| Crystal | Symmetry | System | Method | Remark | Result | experimental value |
|---|---|---|---|---|---|---|
| Zr$_5$Te$_4$ | I4/m | - | r²SCAN | - | lattice constant a 10.86 Å; lattice constant c 3.882 Å; density 7.013 g/cm³; mean distance to the nearest neighbour 2.952 Å; shortest distance between two atoms 2.934 Å | a = 10.766, c = 3.842 Å (293 K, diffraction) |
| V$_2$W$_3$C$_2$N$_3$ | P3m1 | $\mathrm{O_{N}}$ defect (next to 6 W), 1 out of 12 | r²SCAN | - | lattice constant a 2.850 Å; lattice constant c 13.81 Å; mean distance from the doped site to its 6 nearest neighbours 2.220 Å; change in volume per atom 0.280 % | - |
| MgNbPd$_6$ | P4/mmm | $\mathrm{Mo_{Nb}}$ defect, 1 out of 4 | r²SCAN | - | lattice constant a 3.938 Å; lattice constant c 7.823 Å; mean distance from the doped site to its 12 nearest neighbours 2.739 Å; change in volume per atom -0.377 % | - |
| Co$_3$Ag$_2$Al$_3$ | C2 | - | r²SCAN | - | lattice constant a 5.429 Å; lattice constant b 11.44 Å; lattice constant c 4.428 Å | - |
| Mo$_3$VSe$_3$Te$_5$ | P3m1 | $\mathrm{Cr_{Mo}}$ defect (site 2 of 3), 1 out of 9 | rVV10 | - | lattice constant a 3.515 Å; lattice constant c 27.38 Å; mean distance from the doped site to its 6 nearest neighbours 2.607 Å; change in volume per atom -0.330 % | - |
| Ba2LaRuO6 | P-1 | S substituting for O (site 1 of 3), 1 in 24 | r²SCAN | not the ground state | lattice constant a 6.179 Å; lattice constant b 6.129 Å; lattice constant c 6.052 Å; mean distance from the doped site to its nearest neighbour 2.310 Å; change in volume per atom 2.132 % | - |
| In$_5$GaNAs$_5$ | P1 | - | r²SCAN | - | lattice constant a 4.119 Å; lattice constant b 7.182 Å; lattice constant c 10.97 Å | - |
| In$_2$Al$_3$N$_5$ | C2 | - | r²SCAN | - | lattice constant a 10.21 Å; lattice constant b 4.626 Å; lattice constant c 7.245 Å | - |
| ScPdNi$_2$ | P4/mmm | - | PBEsol | - | lattice constant a 3.773 Å; lattice constant c 3.731 Å | - |
| indium monoantimonide | - | $\mathrm{Ta_{In}}$ defect, 1 out of 16 | r²SCAN | - | lattice constant a 6.544 Å; mean distance from the doped site to its 4 nearest neighbours 2.742 Å; change in volume per atom -0.582 % | - |
| La$_4$Ni$_3$Pb$_4$ | R3 | - | r²SCAN | - | lattice constant a 9.849 Å; lattice constant c 10.41 Å | - |
| BeCd$_3$S$_4$ | P$\bar{4}$3m | $\mathrm{Bi_{S}}$ defect, 1 out of 16 | r²SCAN | - | lattice constant a 5.670 Å; mean distance from the doped site to its nearest neighbour 2.494 Å; change in volume per atom 2.905 % | - |
| Co$_2$NiCu$_3$Al$_6$ | Cm | $\mathrm{Pd_{Cu}}$ defect (site 2 of 3), 1 out of 9 | PBEsol | - | lattice constant a 8.210 Å; lattice constant b 5.759 Å; lattice constant c 6.512 Å; mean distance from the doped site to its 14 nearest neighbours 2.701 Å; change in volume per atom 0.754 % | - |
| AgSe2NbO7 | Cmcm | Al substituting for Se, 1 in 8 | r²SCAN+D3(BJ) | - | lattice constant a 10.89 Å; lattice constant b 7.435 Å; lattice constant c 7.297 Å; mean distance from the doped site to its 3 nearest neighbours 1.776 Å; change in volume per atom -3.030 % | - |
| LaPdSn2 | Cmcm | - | r²SCAN | - | lattice constant a 4.563 Å; lattice constant b 19.21 Å; lattice constant c 4.632 Å; density 7.895 g/cm³; mean distance to the nearest neighbour 2.843 Å; shortest distance between two atoms 2.595 Å | - |
| MgZn$_3$S$_2$Se$_2$ | P3m1 | $\mathrm{Al_{Zn}}$ defect (site 4 of 6), 1 out of 18 | r²SCAN | - | lattice constant a 3.977 Å; lattice constant c 25.83 Å; mean distance from the doped site to its 4 nearest neighbours 2.376 Å; change in volume per atom 0.898 % | - |